Computed values

PBEsol on HSE06 bands + SOC gives B1 CaSe (+0.5% strain applied along the [111] axis) an electron mobility at 300 K (mean over directions) of 67.67 cm²/(V s), an electron mobility at 300 K (along the stress) of 67.34 cm²/(V s), an electron mobility at 300 K (across the stress, on average) of 67.84 cm²/(V s), a hole mobility at 300 K (mean over directions) of 38.81 cm²/(V s), a hole mobility at 300 K (along the stress) of 34.57 cm²/(V s) and a hole mobility at 300 K (across the stress, on average) of 40.93 cm²/(V s). PBEsol on HSE06 bands + SOC gives In2AlN3 (space group I-4m2) (+1.5% biaxial strain in the (001) plane) an electron mobility at 300 K (mean over directions) of 1673 cm²/(V s), an electron mobility at 300 K (in the strained plane, on average) of 1782 cm²/(V s), an electron mobility at 300 K (normal to the strained plane) of 1455 cm²/(V s), a hole mobility at 300 K (mean over directions) of 78.81 cm²/(V s), a hole mobility at 300 K (in the strained plane, on average) of 81.28 cm²/(V s) and a hole mobility at 300 K (normal to the strained plane) of 73.87 cm²/(V s). PBEsol on HSE06 bands + SOC gives ScAgTe2 (space group P3m1) an electron mobility at 300 K (mean over directions) of 32.43 cm²/(V s), an electron mobility at 300 K (in the basal plane) of 32.86 cm²/(V s), an electron mobility at 300 K (along c) of 31.56 cm²/(V s), a hole mobility at 300 K (mean over directions) of 240.3 cm²/(V s), a hole mobility at 300 K (in the basal plane) of 287.9 cm²/(V s) and a hole mobility at 300 K (along c) of 145.3 cm²/(V s). PBEsol on HSE06 bands + SOC predicts that hexagonal strontium telluride (SrTe) (space group P6_3/mmc) (-2.4% strain applied along the [11-20] axis) has an electron mobility at 300 K (mean over directions) of 51.68 cm²/(V s), an electron mobility at 300 K (along the stress) of 46.18 cm²/(V s), an electron mobility at 300 K (across the stress, on average) of 54.43 cm²/(V s), a hole mobility at 300 K (mean over directions) of 65.39 cm²/(V s), a hole mobility at 300 K (along the stress) of 89.31 cm²/(V s) and a hole mobility at 300 K (across the stress, on average) of 53.44 cm²/(V s). PBEsol on HSE06 bands + SOC gives hexagonal cesium zinc arsenide (CsZnAs) (space group P-6m2) an electron mobility at 300 K (mean over directions) of 861.9 cm²/(V s), an electron mobility at 300 K (in the basal plane) of 1092 cm²/(V s), an electron mobility at 300 K (along c) of 402.2 cm²/(V s), a hole mobility at 300 K (mean over directions) of 114.2 cm²/(V s), a hole mobility at 300 K (in the basal plane) of 167.6 cm²/(V s) and a hole mobility at 300 K (along c) of 7.216 cm²/(V s). PBEsol on HSE06 bands + SOC gives w-BN (space group P6_3mc) an electron mobility at 300 K (mean over directions) of 2479 cm²/(V s), an electron mobility at 300 K (in the basal plane) of 2365 cm²/(V s), an electron mobility at 300 K (along c) of 2707 cm²/(V s), an electron mobility at 300 K (along the stress) of 2365 cm²/(V s), an electron mobility at 300 K (across the stress, on average) of 2536 cm²/(V s) and a hole mobility at 300 K (mean over directions) of 493.0 cm²/(V s). Experimentally, BN (cubic, F-43m) has an electron mobility of 200 cm²/(V s) (300 K) and a hole mobility of 500 cm²/(V s) (300 K). Experimentally, BN (zincblende, F-43m) has an electron mobility of 200 cm²/(V s) (n-type, highest achieved, donor density 6e16 cm-3). PBEsol on HSE06 bands + SOC predicts that cubic Hf-Au-Ga compound HfAuGa (space group F-43m) (+2% (001) biaxial strain) has an electron mobility at 300 K (mean over directions) of 282.5 cm²/(V s), an electron mobility at 300 K (in the strained plane, on average) of 364.0 cm²/(V s), an electron mobility at 300 K (normal to the strained plane) of 119.5 cm²/(V s), a hole mobility at 300 K (mean over directions) of 127.6 cm²/(V s), a hole mobility at 300 K (in the strained plane, on average) of 114.2 cm²/(V s) and a hole mobility at 300 K (normal to the strained plane) of 154.4 cm²/(V s). PBEsol on HSE06 bands + SOC predicts that rhombohedral MoSTe (space group R3m) has an electron mobility at 300 K (mean over directions) of 100.7 cm²/(V s), an electron mobility at 300 K (in the basal plane) of 98.24 cm²/(V s), an electron mobility at 300 K (along c) of 105.5 cm²/(V s), an electron mobility at 300 K (in the strained plane, on average) of 98.24 cm²/(V s), an electron mobility at 300 K (normal to the strained plane) of 105.5 cm²/(V s) and a hole mobility at 300 K (mean over directions) of 121.4 cm²/(V s). PBEsol on HSE06 bands + SOC predicts that CuPt-ordered InGaP2 has an electron mobility at 300 K (mean over directions) of 2427 cm²/(V s), an electron mobility at 300 K (in the basal plane) of 2642 cm²/(V s), an electron mobility at 300 K (along c) of 1995 cm²/(V s), a hole mobility at 300 K (mean over directions) of 215.7 cm²/(V s), a hole mobility at 300 K (in the basal plane) of 277.7 cm²/(V s) and a hole mobility at 300 K (along c) of 91.82 cm²/(V s). When Ga0.5In0.5P (alloy, F-43m) is measured, the electron mobility is 3000 cm²/(V s) (2e+15 carriers per cm³, 300 K, undoped, n-type), the electron mobility is 3000 cm²/(V s) (2e+15 carriers per cm³, 300 K, n-type, undoped) and the hole mobility is 40 cm²/(V s) (1e+18 carriers per cm³, 300 K, p-type, Zn-doped). PBEsol on HSE06 bands + SOC predicts that tetragonal Mg3BN3 (space group P4/mmm) (+2% strain applied along the [001] axis) has an electron mobility at 300 K (mean over directions) of 166.8 cm²/(V s), an electron mobility at 300 K (along the stress) of 106.7 cm²/(V s) and an electron mobility at 300 K (across the stress, on average) of 196.9 cm²/(V s). PBEsol on HSE06 bands + SOC gives tetragonal InBN2 (space group P-4m2) an electron mobility at 300 K (mean over directions) of 695.3 cm²/(V s), an electron mobility at 300 K (in the basal plane) of 715.1 cm²/(V s), an electron mobility at 300 K (along c) of 655.8 cm²/(V s), an electron mobility at 300 K (along the stress) of 655.8 cm²/(V s), an electron mobility at 300 K (across the stress, on average) of 715.1 cm²/(V s) and a hole mobility at 300 K (mean over directions) of 80.91 cm²/(V s). PBEsol on HSE06 bands + SOC gives tetragonal potassium sodium magnesium phosphide (KNaMg2P2) (space group P4mm) an electron mobility at 300 K (mean over directions) of 128.0 cm²/(V s), an electron mobility at 300 K (in the basal plane) of 138.3 cm²/(V s) and an electron mobility at 300 K (along c) of 107.4 cm²/(V s). PBEsol on HSE06 bands + SOC predicts that rhombohedral cadmium zinc sulfide (CdZnS2) (space group R3m) (-2.4% strain applied along the [0001] axis) (remark: doubtful) has an electron mobility at 300 K (mean over directions) of 399.4 cm²/(V s), an electron mobility at 300 K (along the stress) of 399.1 cm²/(V s), an electron mobility at 300 K (across the stress, on average) of 399.5 cm²/(V s), a hole mobility at 300 K (mean over directions) of 31.31 cm²/(V s), a hole mobility at 300 K (along the stress) of 21.73 cm²/(V s) and a hole mobility at 300 K (across the stress, on average) of 36.10 cm²/(V s). PBEsol on HSE06 bands + SOC predicts that rhombohedral gallium aluminum phosphide (GaAlP2) (space group R3m) (at 3 gigapascals) has an electron mobility at 300 K (mean over directions) of 359.0 cm²/(V s), an electron mobility at 300 K (in the basal plane) of 336.1 cm²/(V s), an electron mobility at 300 K (along c) of 404.8 cm²/(V s), a hole mobility at 300 K (mean over directions) of 166.6 cm²/(V s), a hole mobility at 300 K (in the basal plane) of 182.2 cm²/(V s) and a hole mobility at 300 K (along c) of 135.4 cm²/(V s). PBEsol on HSE06 bands + SOC predicts that tetragonal zirconium lead oxide (ZrPbO4) (space group I-4m2) has an electron mobility at 300 K (mean over directions) of 83.23 cm²/(V s), an electron mobility at 300 K (in the basal plane) of 91.03 cm²/(V s) and an electron mobility at 300 K (along c) of 67.63 cm²/(V s). PBEsol on HSE06 bands + SOC predicts that trigonal hafnium zirconium sulfide (HfZrS4) (space group P-3m1) (+0.75% (0001) biaxial strain) has an electron mobility at 300 K (mean over directions) of 16.26 cm²/(V s), an electron mobility at 300 K (in the strained plane, on average) of 23.18 cm²/(V s), an electron mobility at 300 K (normal to the strained plane) of 2.425 cm²/(V s), a hole mobility at 300 K (mean over directions) of 23.17 cm²/(V s), a hole mobility at 300 K (in the strained plane, on average) of 9.650 cm²/(V s) and a hole mobility at 300 K (normal to the strained plane) of 50.21 cm²/(V s). PBEsol on HSE06 bands + SOC gives orthorhombic magnesium zinc oxide (MgZn3O4) (space group Cmmm) (-3.6% strain applied along the [100] axis) an electron mobility at 300 K (mean over directions) of 262.2 cm²/(V s), an electron mobility at 300 K (along the stress) of 274.9 cm²/(V s) and an electron mobility at 300 K (across the stress, on average) of 255.9 cm²/(V s). PBEsol on HSE06 bands + SOC predicts that cubic Mg2Si (+2% (111) biaxial strain) has an electron mobility at 300 K (mean over directions) of 414.0 cm²/(V s), an electron mobility at 300 K (in the strained plane, on average) of 520.5 cm²/(V s), an electron mobility at 300 K (normal to the strained plane) of 201.1 cm²/(V s), a hole mobility at 300 K (mean over directions) of 233.8 cm²/(V s), a hole mobility at 300 K (in the strained plane, on average) of 101.2 cm²/(V s) and a hole mobility at 300 K (normal to the strained plane) of 498.9 cm²/(V s). As measured, unstrained Mg2Si (antifluorite, Fm-3m) has an electron mobility of 400 cm²/(V s) and a hole mobility of 70 cm²/(V s) (298 K). PBEsol on HSE06 bands + SOC gives ZnGeN2 (space group R-3m) (+1% biaxial strain in the (10-10) plane) (remark: doubtful) an electron mobility at 300 K (mean over directions) of 191.9 cm²/(V s), an electron mobility at 300 K (in the strained plane, on average) of 203.7 cm²/(V s) and an electron mobility at 300 K (normal to the strained plane) of 168.4 cm²/(V s). When ZnGeN2 (phase not stated) is measured, the electron mobility is 17 cm²/(V s) (298 K, Hall mobility, highest among MOCVD films on sapphire, unintentional n-type 2e18-2e19 cm-3). PBEsol on HSE06 bands + SOC predicts that 2H-WSe2 (space group P6_3/mmc) (+5.4% shear, axes [11-20] and [0001]) has an electron mobility at 300 K (mean over directions) of 204.0 cm²/(V s) and a hole mobility at 300 K (mean over directions) of 433.9 cm²/(V s). In experiments on WSe2 (P63/mmc), the hole mobility is 80 cm²/(V s) (1e+16 carriers per cm³, 295 K, Hall mobility, Hall coefficient and conductivity). In experiments on unstrained WSe2 (P63/mmc), the electron mobility is 100 cm²/(V s). PBEsol on HSE06 bands + SOC predicts that cubic zirconium platinum germanide (ZrPtGe) (space group F-43m) (-3% (001) biaxial strain) has an electron mobility at 300 K (mean over directions) of 61.05 cm²/(V s), an electron mobility at 300 K (in the strained plane, on average) of 59.33 cm²/(V s), an electron mobility at 300 K (normal to the strained plane) of 64.49 cm²/(V s), a hole mobility at 300 K (mean over directions) of 383.4 cm²/(V s), a hole mobility at 300 K (in the strained plane, on average) of 414.4 cm²/(V s) and a hole mobility at 300 K (normal to the strained plane) of 321.3 cm²/(V s). PBEsol on HSE06 bands + SOC gives tetragonal tin silicide (SnSi7) (space group P-4m2) (+0.5% (001) biaxial strain) (remark: doubtful) an electron mobility at 300 K (mean over directions) of 798.4 cm²/(V s), an electron mobility at 300 K (in the strained plane, on average) of 1158 cm²/(V s), an electron mobility at 300 K (normal to the strained plane) of 78.20 cm²/(V s), a hole mobility at 300 K (mean over directions) of 2250 cm²/(V s), a hole mobility at 300 K (in the strained plane, on average) of 2395 cm²/(V s) and a hole mobility at 300 K (normal to the strained plane) of 1959 cm²/(V s). PBEsol on HSE06 bands + SOC predicts that K2MgCdAs2 (space group P-4m2) has an electron mobility at 300 K (mean over directions) of 555.5 cm²/(V s), an electron mobility at 300 K (in the basal plane) of 609.3 cm²/(V s), an electron mobility at 300 K (along c) of 448.1 cm²/(V s), a hole mobility at 300 K (mean over directions) of 32.58 cm²/(V s), a hole mobility at 300 K (in the basal plane) of 47.87 cm²/(V s) and a hole mobility at 300 K (along c) of 1.987 cm²/(V s). PBEsol on HSE06 bands + SOC gives wurtzite BeO (space group P63mc) (+0.75% biaxial strain in the (11-20) plane) an electron mobility at 300 K (mean over directions) of 469.8 cm²/(V s), an electron mobility at 300 K (in the strained plane, on average) of 477.8 cm²/(V s) and an electron mobility at 300 K (normal to the strained plane) of 453.8 cm²/(V s).